{"formula": "magnesium silicon nitride (MgSiN2)", "sg": "P3m1, #156", "case": "lattice fixed to that of MgGeN2", "xc": "HSEsol", "calculated smallest direct gap [eV]": 2.238, "measured": "MgSiN2 (Pna21): smallest direct gap 6.35 eV (film, optical transmittance)"}
{"formula": "AgAl2CuSe4", "sg": "I-4, #82", "case": "(001) plane strained biaxially by -2%", "xc": "PBE0", "calculated smallest direct gap [eV]": 2.933}
{"formula": "nitratine (sodium nitrate)", "sg": "R-3c, #167", "case": "(11-20) plane strained biaxially by -1.5%", "xc": "DFT-PBE", "calculated smallest direct gap [eV]": 3.262}
{"formula": "HfZr3O8", "sg": "P-4m2", "case": "+3.6% uniaxial strain along [001]", "xc": "mBJ", "calculated smallest direct gap [eV]": 5.116}
{"formula": "titanium dioxide (TiO2)", "sg": "P4_2/nmc, #137", "xc": "GW (G0W0 from PBE)", "calculated smallest direct gap [eV]": 3.869, "measured": "TiO2 (anatase, I41/amd): smallest direct gap 3.5 eV"}
{"formula": "ordered Hf0.5Ti0.5O2", "sg": "Pmn2_1, #31", "xc": "vdW-DF2", "calculated smallest direct gap [eV]": 3.510}
{"formula": "2H-WSe2", "sg": "P63/mmc", "case": "-1% biaxial strain in the (0001) plane", "xc": "HSE06@PBE", "calculated smallest direct gap [eV]": 2.328, "measured": "unstrained WSe2 (2H, P63/mmc): smallest direct gap 1.71 eV (77 K, A exciton transition energy, exciton binding not added)"}
{"formula": "GeTi", "sg": "F-43m, #216", "xc": "HSEsol", "remark": "doubtful: the step to a band edge, which was taken from another method's bands, may not hold here", "calculated smallest direct gap [eV]": 0.773}
{"formula": "CuS2Sc", "sg": "P3m1, #156", "xc": "DFT-r2SCAN", "calculated smallest direct gap [eV]": 1.863, "measured": "smallest direct gap 2.3 eV (optical absorption)"}
{"formula": "SSeZr", "sg": "P-3m1, #164", "case": "lattice fixed to that of SnSSe", "xc": "r²SCAN+rVV10", "calculated smallest direct gap [eV]": 1.535}
{"formula": "In3BP4", "sg": "P-43m", "xc": "DFT-PBE", "calculated smallest direct gap [eV]": 0.864}
{"formula": "β-GaSe", "sg": "P63/mmc", "xc": "DFT-r2SCAN", "calculated smallest direct gap [eV]": 1.292, "measured": "smallest direct gap 1.97 eV (powder, diffuse reflectance)"}
{"formula": "ordered Mg0.5Hg0.5F2", "sg": "Cmmm, #65", "xc": "HSE06@PBE", "calculated smallest direct gap [eV]": 4.382}
{"formula": "zirconium nitride fluoride (ZrNF)", "sg": "F-43m, #216", "xc": "DFT-HSE06", "calculated smallest direct gap [eV]": 5.257}
{"formula": "ZnTe", "sg": "F-43m", "case": "+2.25% biaxial strain in the (001) plane, other dimensions held", "xc": "HSE06@PBE", "calculated smallest direct gap [eV]": 1.898, "measured": "unstrained ZnTe (zincblende, F-43m): band gap 2.3 eV"}
{"formula": "Ba2ClP", "sg": "R-3m, #166", "case": "(10-10) plane strained biaxially by +1.5%", "xc": "HSE06@PBE", "calculated smallest direct gap [eV]": 1.837}
{"formula": "O3ScY", "sg": "R-3, #148", "xc": "DFT (LDA)", "calculated smallest direct gap [eV]": 4.559}
{"formula": "palladium diarsenide (PdAs2)", "sg": "C2/c, #15", "xc": "DFT-PBEsol", "calculated smallest direct gap [eV]": 0.460}
{"formula": "cesium peroxide (CsO)", "sg": "Immm, #71", "case": "at 2 GPa", "xc": "HSE06@PBE", "calculated smallest direct gap [eV]": 3.467}
{"formula": "Pb3ZrSn2O9", "sg": "Pmm2", "xc": "HSE06@PBE", "calculated smallest direct gap [eV]": 3.354}
{"formula": "zirconium disulfide (ZrS2)", "sg": "P2_1/c, #14", "case": "uniaxial strain ε = +0.75% along [001]", "xc": "HSE06@PBE", "calculated smallest direct gap [eV]": 1.908}
{"formula": "ordered AlSe0.75S0.25", "sg": "P3m1, #156", "case": "lattice fixed to that of Ga4Se3S", "xc": "GW (G0W0 from PBE)", "calculated smallest direct gap [eV]": 2.881}
{"formula": "ordered ZnIn0.5Al1.5O4", "sg": "R-3m, #166", "case": "at 8 GPa", "xc": "DFT-HSE06", "calculated smallest direct gap [eV]": 4.967}
{"formula": "C3Si2Sn", "sg": "I-4m2, #119", "case": "ε_biax = +2.4% in the (001) plane, all other strains zero", "xc": "PBE+D3(BJ)", "calculated smallest direct gap [eV]": 1.705}
{"formula": "Pb3S2Te", "sg": "I4/mmm", "case": "-0.5% uniaxial strain along [001]", "xc": "HSEsol", "calculated smallest direct gap [eV]": 0.322}
{"formula": "ordered Sn0.5Ge0.5Se0.5Te0.5", "sg": "Pmn2_1, #31", "xc": "HSE06@PBE", "calculated smallest direct gap [eV]": 0.786}
{"formula": "SSeW", "case": "sheet", "xc": "PBE0@PBE", "calculated smallest direct gap [eV]": 2.905}
{"formula": "AgS2Y", "sg": "R-3m, #166", "xc": "DFT-HSE06", "calculated smallest direct gap [eV]": 3.333}
{"formula": "SiGe", "sg": "P3m1", "xc": "DFT-HSE06", "calculated smallest direct gap [eV]": 0.972}
{"formula": "InN6Sc2Y3", "sg": "P2/m, #10", "case": "uniaxial strain ε = +0.75% along [100]", "xc": "HSEsol", "calculated smallest direct gap [eV]": 1.527}
{"formula": "CdSO4", "sg": "Cmcm", "xc": "DFT-PBE", "calculated smallest direct gap [eV]": 3.489}
{"formula": "lead titanate (PbTiO3)", "sg": "Pm-3m, #221", "case": "lattice fixed to that of PbZrO3", "xc": "PBE0", "calculated smallest direct gap [eV]": 3.526}